DFT results

| compound | space group | system | functional | remark | calculated energy gap [eV] | experimental value |
|---|---|---|---|---|---|---|
| Mg2 Si1 | Fm-3m, cubic | +1% uniaxial strain along [111] | vdW-DF3-opt2 | - | 0.18 | unstrained Mg2 Si1 (anti-fluorite, Fm-3m): band gap 0.78 eV |
| LiGaTe2 | P3m1 | on the lattice of LiAlTe2 | HSE03 | - | 0.18 | unstrained LiGaTe2 (I-42d): band gap 2.41 eV |
| L10 IrMn | P4/mmm | +1.5% uniaxial strain along [001] | SCAN | - | 0.00 | - |
| Cr1 F6 Mg1 | R-3, rhombohedral | - | HSE06 | - | 3.10 | - |
| Ga2BP3 | P3m1 | -0.75% biaxial strain in the (0001) plane | TPSSh | - | 1.44 | - |
| Ca1 Cu2 Ge1 Te4 | I-42m, tetragonal | -0.8% biaxial strain in the (100) plane | HSE03 | - | 1.22 | - |
| As1 Ga1 In1 P1 | P3m1, trigonal | -0.8% biaxial strain in the (10-10) plane | WC | doubtful: the gap is so narrow that the bands may be crossed or inverted | 0.02 | - |
| H3 I1 Rb4 | Pm-3m, cubic | - | HSE06 | - | 3.69 | - |
| Cu2 Ga1 O4 Sc1 | P-3m1, trigonal | - | WC | - | 1.00 | - |
| 10H-SiC | P3m1, trigonal | - | LDA (VWN) | - | 1.96 | SiC (4H polytype, P63mc): band gap 3.26 eV |
| As1 Cd1 P1 | I212121, orthorhombic | - | HSEsol | - | 1.07 | - |
| Ag2 Mg1 Sn1 | P4/mmm, tetragonal | - | LDA | - | 0.00 | - |
| GaAlSe2 | Pnma | on the lattice of GaAlTe2 | DD-r2SCANH | doubtful: a control may not isolate what it is meant to, or may not be quite as described | 2.67 | - |
| La1 O4 Y1 | P1, triclinic | - | TM | - | 2.21 | - |
| Li3 Nb1 S4 | P-43m, cubic | - | PBEsol | - | 2.79 | - |
| Mg2 S1 Se4 Zn3 | Cm, monoclinic | - | CAM-B3LYP | - | 5.47 | - |
| Li2 Na1 Sb1 | R3m, rhombohedral | - | HSE06 | - | 1.10 | - |
| Ge2 O7 Y2 | C2/m, monoclinic | +1% biaxial strain in the (001) plane | r2SCAN | - | 4.69 | - |
| Al1 Bi1 O3 | C2/m, monoclinic | +2% biaxial strain in the (001) plane, other dimensions held | evGW0@r2SCAN | - | 4.37 | - |
| Ag1 Al6 | C2/m, monoclinic | - | BEEF-vdW | - | 0.00 | - |
| In3GaTeSeS2 | Cm | - | revPBE0+SOC | - | 2.03 | - |
| Al1 In3 Mg2 O8 | R-3m, rhombohedral | on the lattice of Cd2In3AlO8 | GW (G₀W₀@r2SCAN) | - | 3.51 | - |
| Cl6 Cs1 In2 K1 | R3, rhombohedral | - | MS0 | - | 2.43 | - |
| Au2 In1 Sb1 | P1, triclinic | - | HISS+SOC | - | 0.00 | - |